First-principles data

When the neutral Ga self-interstitial (Ga_i) in Ga4BNP4 (Cm, monoclinic) (30-atom host supercell) is calculated with N12, the theoretical largest energy gap near the Fermi level is 0.487 eV and the theoretical E_gap (HOMO-LUMO) is 0.000 eV.
We ran evGW0@PBEsol on a neutral Al-on-In antisite (site 2 of 3) in In3Al2P5 (Cm) (30-atom cell) and found that its theoretical largest energy gap near the Fermi level is 2.053 eV and its theoretical E_gap (HOMO-LUMO) is 2.053 eV. Experiment gives In3Al2P5 (alloy, P63mc) a band gap of 2.23 eV (nanostructure, 300 K, photoluminescence).
We ran MVS on a neutral Sb-site vacancy (VSb) (next to 1 Al and 3 Ga) in AlGa3P2Sb2 (Pm, monoclinic) (32-atom host supercell) and found that its theoretical largest energy gap near the Fermi level is 0.524 eV and its theoretical E_gap (HOMO-LUMO) is 0.524 eV.
When a F-for-Cl substitution (FCl) in NbCl2BrI (Immm, orthorhombic) (on 1 of 12 sublattice sites) is calculated with GW (G0W0 from r2SCAN), the theoretical largest energy gap near the Fermi level is 2.256 eV and the theoretical E_gap (HOMO-LUMO) is 2.256 eV.
We ran HISS on an Y-for-Sc substitution (YSc) in ZrCuScSe4 (Imma, orthorhombic) (on 1 of 4 sublattice sites) and found that its theoretical largest energy gap near the Fermi level is 0.966 eV and its theoretical E_gap (HOMO-LUMO) is 0.966 eV.
When AlIn7As8 (Pmm2, orthorhombic) is calculated with HSE06, the theoretical largest energy gap near the Fermi level is 0.649 eV and the theoretical E_gap (HOMO-LUMO) is 0.649 eV.
When a Te-for-Br substitution (TeBr) in KIBr2 (R-3m, rhombohedral) (on 1 of 14 sublattice sites) is calculated with HSE06 (remark: doubtful), the theoretical largest energy gap near the Fermi level is 0.998 eV.
When B substituting for Ga in GaAl3P3As (Cm) (1 in 4) is calculated with DD-RSH-CAM, the theoretical largest energy gap near the Fermi level is 2.226 eV and the theoretical E_gap (HOMO-LUMO) is 2.226 eV.
When a neutral N-site vacancy (VN) in Al2InNP2 (I-4m2, tetragonal) (30-atom host supercell) is calculated with DSH, the theoretical largest energy gap near the Fermi level is 0.712 eV and the theoretical E_gap (HOMO-LUMO) is 0.000 eV.
When a neutral As-site vacancy (VAs) (site 6 of 6) in Al4GaInAs6 (Cm, monoclinic) (36-atom host supercell) is calculated with HSE06, the theoretical largest energy gap near the Fermi level is 0.967 eV and the theoretical E_gap (HOMO-LUMO) is 0.000 eV.
We ran GGA-PBEsol on cinnabar HgTe and found that its theoretical largest energy gap near the Fermi level is 0.362 eV and its theoretical E_gap (HOMO-LUMO) is 0.362 eV. Experimentally, HgTe (zincblende, F-43m) has a band gap of 0.0 eV (298 K, zero-gap, direct).
When Ba substituting for Y in orthorhombic LaYO3 (Pnma) (1 in 8) is calculated with HSE06, the theoretical largest energy gap near the Fermi level is 3.685 eV, the theoretical E_gap (HOMO-LUMO) is 1.978 eV, the cell spin magnetic moment is 1 Bohr magnetons and the largest atomic spin magnetic moment is 0.502 Bohr magnetons.
When neutral interstitial Cu (Cu_i) in TlGdS2 (R-3m, rhombohedral) (28-atom host supercell) is calculated with r²SCAN, the theoretical largest energy gap near the Fermi level is 1.565 eV and the theoretical E_gap (HOMO-LUMO) is 0.000 eV.
We ran HSE06 on V substituting for Ni in NiTa2O6 (P42/mnm) (1 in 4) and found that its theoretical largest energy gap near the Fermi level is 2.431 eV, its theoretical E_gap (HOMO-LUMO) is 1.294 eV, its cell spin magnetic moment is 9 Bohr magnetons and its largest atomic spin magnetic moment is 2.542 Bohr magnetons.
When a Cu-for-Mg substitution (CuMg) in HgMgO2 (R-3m, rhombohedral) (on 1 of 13 sublattice sites) is calculated with GGA-PBEsol (remark: doubtful), the theoretical largest energy gap near the Fermi level is 0.699 eV.
We ran r2SCAN+D3(BJ) on a neutral S vacancy (site 2 of 3) in Cd5ZnS4Se2 (Pmm2) (24-atom cell) and found that its theoretical largest energy gap near the Fermi level is 1.391 eV and its theoretical E_gap (HOMO-LUMO) is 1.391 eV.
When an As-for-S substitution (AsS) (3-fold site) in SnHfS2Se2 (C2, monoclinic) (on 1 of 8 sublattice sites) is calculated with HSE06, the theoretical largest energy gap near the Fermi level is 0.290 eV and the theoretical E_gap (HOMO-LUMO) is 0.000 eV.
When the neutral Al self-interstitial (Al_i) in Sn3Al2Zn3N8 (P-4, tetragonal) (32-atom host supercell) is calculated with r²SCAN, the theoretical largest energy gap near the Fermi level is 0.450 eV and the theoretical E_gap (HOMO-LUMO) is 0.000 eV.
We ran GGA-PBEsol on MgAgAs-type PtTiGe and found that its theoretical largest energy gap near the Fermi level is 0.887 eV and its theoretical E_gap (HOMO-LUMO) is 0.887 eV.
We ran TASK on Pb3O4 (Pbam, orthorhombic) and found that its theoretical largest energy gap near the Fermi level is 1.882 eV and its theoretical E_gap (HOMO-LUMO) is 1.882 eV. Experiment gives Pb3O4 (red lead, P42/mbc) a band gap of 2.14 eV.
We ran r²SCAN on a neutral V vacancy in SbVO4 (I41md) (24-atom cell) and found that its theoretical largest energy gap near the Fermi level is 0.260 eV and its theoretical E_gap (HOMO-LUMO) is 0.199 eV.
We ran HISS on a neutral Fe vacancy (site 2 of 2) in angelellite (Fe4As2O11) (P-1) (34-atom cell) (remark: not the ground state) and found that its theoretical largest energy gap near the Fermi level is 1.602 eV, its theoretical E_gap (HOMO-LUMO) is 1.602 eV, its cell spin magnetic moment is 32 Bohr magnetons and its largest atomic spin magnetic moment is 4.224 Bohr magnetons.
When Sn2Ge2Si3 (P1, triclinic) is calculated with HSE06, the theoretical largest energy gap near the Fermi level is 0.619 eV and the theoretical E_gap (HOMO-LUMO) is 0.619 eV.
We ran DD-PBE0 on Zr2TiS6 (P-3m1) and found that its theoretical largest energy gap near the Fermi level is 0.905 eV and its theoretical E_gap (HOMO-LUMO) is 0.905 eV.
When Ta substituting for Se in β-InSe (P63/mmc) (1 in 16) is calculated with r²SCAN, the theoretical largest energy gap near the Fermi level is 0.297 eV and the theoretical E_gap (HOMO-LUMO) is 0.000 eV. In experiments on InSe (P63/mmc), the band gap is 1.34 eV (as the energy of the lowest free exciton, at 17 K, by optical absorption, on a single crystal).
We ran r²SCAN on a Si-for-N substitution (SiN) in Hf2N2Se (P6_3/mmc, hexagonal) (on 1 of 16 sublattice sites) and found that its theoretical largest energy gap near the Fermi level is 0.441 eV and its theoretical E_gap (HOMO-LUMO) is 0.154 eV.
We ran HSE06 on a neutral K-site vacancy (VK) (site 2 of 3) in Au2K3CsSb2 (Pm, monoclinic) (32-atom host supercell) and found that its theoretical largest energy gap near the Fermi level is 1.093 eV, its theoretical E_gap (HOMO-LUMO) is 0.074 eV, its cell spin magnetic moment is 1 Bohr magnetons and its largest atomic spin magnetic moment is 0.111 Bohr magnetons.
We ran DD-RSH-CAM on the neutral Mn self-interstitial (Mn_i) in MnCaF6 (R-3, rhombohedral) (32-atom host supercell) (remark: doubtful) and found that its theoretical largest energy gap near the Fermi level is 3.558 eV.
When Mg substituting for Hg in Cd3HgS4 (Pm) (1 in 4) is calculated with PBEsol+D3(BJ), the theoretical largest energy gap near the Fermi level is 1.005 eV and the theoretical E_gap (HOMO-LUMO) is 1.005 eV.
When Al3InAs3Sb (C2, monoclinic) is calculated with r²SCAN, the theoretical largest energy gap near the Fermi level is 0.970 eV and the theoretical E_gap (HOMO-LUMO) is 0.970 eV.
We ran HSE03 on a Re-for-Hg substitution (ReHg) in wurtzite-stannite HgCu2SiS4 (on 1 of 4 sublattice sites) and found that its theoretical largest energy gap near the Fermi level is 0.568 eV, its theoretical E_gap (HOMO-LUMO) is 0.568 eV, its cell spin magnetic moment is 1 Bohr magnetons and its largest atomic spin magnetic moment is 0.441 Bohr magnetons.
When neutral interstitial Li (Li_i) in Pb2NaCsBr6 (R3, rhombohedral) (30-atom host supercell) is calculated with mBEEF, the theoretical largest energy gap near the Fermi level is 2.038 eV and the theoretical E_gap (HOMO-LUMO) is 1.118 eV.